First-principles data

Formula & Symmetry & Case & experimental value & Theory & Result \\
\hline
triclinic Ag$_2$Mo$_2$O$_7$ & - & - & smallest direct gap = 2.71 eV (diffuse reflectance) & DFT-HSE06 & calculated smallest direct gap 3.483 eV; ν$_{VRH}$ 0.342; polycrystalline longitudinal elastic wave velocity v$_l$ 2.866 km/s; v$_t$ (polycrystal) 1.404 km/s; Θ$_D$ (elastic) 193.4 K \\
KLuO2 & P63/mmc & at 5 GPa & - & WC & calculated smallest direct gap 3.813 eV \\
C$_6$Br$_4$O$_6$Ru$_2$ & C2/m, #12 & - & - & r2SCAN0+SOC & calculated smallest direct gap 4.501 eV \\
SrPbZr3O8 & Cm & - & - & DFT (LDA) & calculated smallest direct gap 3.536 eV \\
RbKCdTe & F-43m, #216 & - & - & DFT-r2SCAN & calculated smallest direct gap 1.789 eV \\
LiLa2TaO6 & P21/c & at 3 GPa & - & TASK & calculated smallest direct gap 5.196 eV \\
CuZnHgBSe$_4$ & I-4, #82 & -0.5% uniaxial strain along [100] & - & DFT-HSE06 & calculated smallest direct gap 1.332 eV; hole eff. mass (directional harmonic avg.) 0.280 mₑ \\
Li2SiO3 & Cmc21 & +3.6% uniaxial strain along [010], other dimensions held & - & HSE06@PBE & calculated smallest direct gap 7.201 eV \\
YGaO$_3$ & R3c, #161 & - & - & DFT-r2SCAN & calculated smallest direct gap 4.698 eV \\
CuGaO$_2$ & Pna2$_1$, #33 & - & band gap = 1.47 eV (powder, diffuse reflectance absorption edge) & CAM-B3LYP & calculated smallest direct gap 4.430 eV; median photon energy of the optical transitions 11.71 eV \\
thortveitite-type In2Ge2O7 & C2/m & +1.5% shear strain between [001] and [010] & unstrained In2Ge2O7 (C2/m): band gap = 4.43 eV & DFT-PBEsol & calculated smallest direct gap 1.983 eV \\
LiNiO6I & P312 & - & - & LC-ωPBE & calculated smallest direct gap 8.546 eV \\
ordered In$_{0.375}$Ga$_{0.625}$Se$_{0.625}$S$_{0.375}$ & P3m1, #156 & - & - & r2SCAN+D3(BJ) & calculated smallest direct gap 1.252 eV \\
PbSrTi$_2$O$_6$ & I-42m, #121 & at 4 GPa & - & DFT-HSE06 & calculated smallest direct gap 3.136 eV \\
alpha-CF$_4$ & - & at 1.5 GPa & - & DD-PBE0 & calculated smallest direct gap 17.32 eV \\
Li$_2$Bi$_2$O$_2$SSe & P4mm, #99 & - & - & r2SCAN+D3(BJ) & calculated smallest direct gap 1.901 eV \\
AgSbS16F6 & C2/c & at 1.5 GPa & - & HSE06+D3(BJ) & calculated smallest direct gap 3.571 eV; hole eff. mass (directional harmonic avg.) 2.178 mₑ \\
LuZrNO$_2$ & Imma, #74 & - & - & B1WC & calculated smallest direct gap 1.552 eV; median photon energy of the optical transitions 7.421 eV \\
ordered K$_{0.5}$Na$_{0.5}$TaO$_3$ & Amm2, #38 & at 10 GPa & - & GLLB-SC & calculated smallest direct gap 4.837 eV \\
Mg3Cd3S4Se2 & P3m1 & - & - & DFT (LDA) & calculated smallest direct gap 1.179 eV \\
B$_2$O$_3$-I & - & +3% uniaxial strain along [0001] & - & HSE06@PBE & calculated smallest direct gap 8.737 eV \\
MgPb$_4$Se$_5$ & R-3m, #166 & - & - & DFT-HSE06 & calculated smallest direct gap 0.861 eV \\
C$_2$H$_4$N$_2$Se$_2$ & P2$_1$/c, #14 & - & - & r2SCAN+D3(BJ) & calculated smallest direct gap 1.971 eV \\
hexagonal diamond Si & P6$_3$/mmc, #194 & +1.5% shear strain between [11-20] and [0001] & unstrained Si (Fd-3m): hole mass = 0.5 m_e (single effective mass); unstrained Si (phase not stated): smallest direct gap = 3.4 eV (4.2 K, at Γ point) & sX-LDA & calculated smallest direct gap 1.265 eV; hole eff. mass (directional harmonic avg.) 0.251 mₑ \\
LaGaWO$_6$ & P312, #149 & - & - & GW (G0W0 from r2SCAN) & calculated smallest direct gap 4.612 eV \\
Ga$_2$AlP$_3$ & Cm, #8 & -1% biaxial strain in the (010) plane & - & WC & calculated smallest direct gap 1.391 eV \\
Ba2SnTeS6 & Pmn21 & - & - & M05-2X & calculated smallest direct gap 3.474 eV \\
Hf$_2$TiSe$_6$ & C2/m, #12 & +1% uniaxial strain along [010] & - & HSE06+D3 & calculated smallest direct gap 0.763 eV; strain energy per atom 0.814 meV/atom; applied uniaxial stress (σ > 0 for tension) 1.141 GPa \\
cubic CaSiO$_3$ perovskite & - & - & - & AM05 & calculated smallest direct gap 4.868 eV \\
α-SeO$_2$ & - & +2.25% shear strain between [110] and [001] & - & B3LYP & calculated smallest direct gap 5.628 eV; median photon energy of the optical transitions 8.948 eV \\
ScCsMo$_2$O$_8$ & P-3m1, #164 & - & - & DFT-HSE06 & calculated smallest direct gap 5.317 eV \\
CdI2-type SiS$_2$ & - & +2.25% shear strain between [0001] and [1-100] & - & DD-RSH-CAM & calculated smallest direct gap 3.114 eV \\